Al2GaAs3 (space group P3m1, no. 156) by GFN1-xTB (tight binding) => cell volume per atom 22.4 Å³ per atom
Zr2HfSr3O9 (space group P4/mmm, no. 123), -1% strain applied along the [001] axis by revTPSS => cell volume per atom 14.2 Å³ per atom
Al10WTa (space group P312, no. 149) by DFT-r2SCAN (remark: doubtful) => density of states N(E) averaged over approximately E_F ± 0.4 eV 0.265 states/eV per atom
cubic strontium titanium oxide (space group Pm-3m, no. 221) by DFT-PBE => computed bandgap 1.85 eV; vs experimental value: band gap 3.2 eV (298 K)
L10 FeNi (space group P4/mmm, no. 123) by WC => cell volume per atom 10.9 Å³ per atom; vs experimental value: volume 11.49 Å³/atom (diffraction)
Al2Sc2YN5 (space group Imm2, no. 44) by DFT-PBEsol => electron effective mass 0.28 m_0
yttrium orthoniobate (space group P-4m2, no. 115) by HSE03 => computed bandgap 2.83 eV; vs experimental value: YNbO4 (C2/c): band gap 4.4 eV (transmittance)
diindium tritelluride, 2D slab, in the Sb2Te3 lattice by DFT-PBEsol (remark: doubtful) => density of states N(E) averaged over approximately E_F ± 0.2 eV 0.406 states/eV per atom